EuAl4 (I4/mmm): theory against experiment

### Lattice constant a
| source | value | notes |
|---|---|---|
| DFT-PBE | 4.334 Å | calculated |
| DFT-PBEsol | 4.27 Å | calculated |
| expt. | 4.401 Å | single crystal, single-crystal X-ray diffraction |
| expt. | 4.411 Å | single crystal, 188 K, single-crystal X-ray diffraction |